Calculated properties

CdSc2S4 (Fd-3m) / revPBE+D3 / ΔE_f -1.65 eV atom⁻¹
sylvanite (AgAuTe4) / r2SCAN+D3 / ΔE_f -0.08 eV atom⁻¹
scheelite-type CaMoO4 (#88) / SCAN / cell volume per atom 12.8 Å^3/atom [experimental value: volume = 12.99 Å³/atom (298 K, diffraction)]
Ba2CuTeO6 (C2/m), on the r2SCAN structure / r2SCANh / calculated lowest direct bandgap 2.71 eV